DFT results

Formula, Space group, System, Method, Remark, Result, measured
Ca3SiO, "Imma, #74", -, revPBE0, -, theoretical largest eigenvalue gap in the neighborhood of the Fermi level 1.120 eV; theoretical E_LUMO − E_HOMO 1.120 eV, "band gap 0.87 eV (powder, diffuse reflectance)"
ZrPtIn5, "P4/mmm, #123", "neutral interstitial C (C_{i}), 28 atoms per supercell, pure elements as reference", SOGGA, doubtful: it includes the strain energy of another functional's geometry, defect formation energy 2.80 eV, -
Cs2HgF6, Fm-3m, -, hybrid DFT (HSE06), -, theoretical band gap 0.00 eV, -
Nb5Mo4Co, P4/mmm, "(110) surface, 4.5 Å film", PET-OMat-S (machine-learned potential), -, γ_surf 2.31 J m-2, -
SrMg2Cu2Sn2 (10-11), "R-3m, #166", d_slab = 11.5 Å, hybrid DFT (HSE06), -, electronic density of states near the Fermi level (within about 0.2 eV) 0.276 states/eV per atom, -
Hf2PtSe4Te2, -, "neutral Pt-on-Se antisite (site 3 of 4) in a sheet, 27-atom cell", mTASK, -, VBM depth below vacuum 4.90 eV, -
Au2Cu (001), "I4/mmm, #139", d_slab = 17.2 Å, HSEsol+SOC, "doubtful: the k-mesh, or the interpolation on it, may be too coarse", WF 5.09 eV, -
Sc4GeAsTe2, "P2/m, #10", "Al substitutional on As (Al_{As}), site fraction 1/4", hybrid DFT (HSE06), -, electronic density of states near the Fermi level (within about 0.4 eV) 0.212 states/eV per atom, -
La8Ge5Bi, I-4, -, r²SCAN+SOC, -, electronic density of states near the Fermi level (within about 0.4 eV) 0.599 states/eV per atom, -
Ga6PAs2Sb3, "Cm, #8", -, DFT-PBEsol, -, enthalpy of formation -0.20 eV/atom, -
Ba3Ni2RuIr3As6, "F222, #22", -, SOGGA, -, electronic density of states near the Fermi level (within about 0.4 eV) 0.685 states/eV per atom, -
ordered Sr0.5Ca0.5Cu2Al3, "P6/mmm, #191", -, PBEsol+D3(BJ), doubtful: it includes the strain energy of another functional's geometry, "E_mix (ref. SrCu2Al3 and CaCu2Al3, both P6/mmm) 2.251 meV per atom", -
ordered In0.75Ga0.25P, "I-42m, #121", "neutral antisite Ga on the In sublattice (Ga_{In}) (site 1 of 2), 32-atom host supercell", DFT (LDA), -, theoretical largest eigenvalue gap in the neighborhood of the Fermi level 0.675 eV; theoretical E_LUMO − E_HOMO 0.675 eV, "In0.75Ga0.25P (P63mc): band gap 1.6 eV (nanostructure, 10 K, photoluminescence assigned to band-to-band emission)"
ScSbSe2Te, "P1, #1", "neutral Sc vacancy (V_{Sc}) (next to 3 Se and 3 Te), 40 atoms per supercell, pure elements as reference", r²SCAN+D3(BJ), -, defect formation energy 5.48 eV, -
BaPd2Ga (10-10), "P63/mmc, #194", d_slab = 7.6 Å, DFT (LDA), -, WF 2.94 eV, -
La2Ir2Cu, "Immm, #71", -, PET-MAD-S 1.6 (machine-learned potential), without LO-TO splitting, highest optical phonon frequency at Γ 207 cm-1, -
CuZnCdInS4, I-4, -, PET-OMat-S (machine-learned potential), -, enthalpy of formation -0.61 eV/atom, -
Sc4S5Se, C2/m, "(010) surface, 3.7 Å film", DFT-PBEsol, -, γ_surf 0.68 J m-2, -
SrAc2S2H4, I4/mmm, "(100) surface, 8.3 Å film", DFT (r2SCAN), -, γ_surf 0.87 J m-2, -
MnAlGe (100), "Pnma, #62", d_slab = 9.3 Å, vdW-DF-C09, -, net magnetization 0.74 μ_B/atom, -
Sc2NiAl, "P4/mmm, #123", -, SevenNet-0 (machine-learned potential), -, C44 32.61 GPa; Hill-averaged Poisson ratio 0.357; longitudinal sound velocity v_l (polycrystalline) 4.954 km/s; transverse acoustic velocity v_T in polycrystalline form 2.338 km/s; Debye temperature derived from elastic moduli 300.8 K, -
Cu2GeTe3, "Cc, #9", "Ga substitutional on Ge (Ga_{Ge}), site fraction 1/6", DFT-PBEsol, -, substitution energy E_sub -0.86 eV, -
CsHF, "C2/m, #12", "K substitutional on Cs (K_{Cs}), site fraction 1/8", DFT (r2SCAN), -, substitution energy E_sub 0.05 eV, -
ScTe, "P63/mmc, #194", "Br substitutional on Te (Br_{Te}) (site 2 of 2), site fraction 1/16", DFT (r2SCAN), -, cell length a 4.133 angstrom; lattice parameter c 13.74 angstrom; avg. dopant–NN distance (6 neighbors) 3.158 angstrom; ΔV/V (per-atom volumes) 0.003 %, -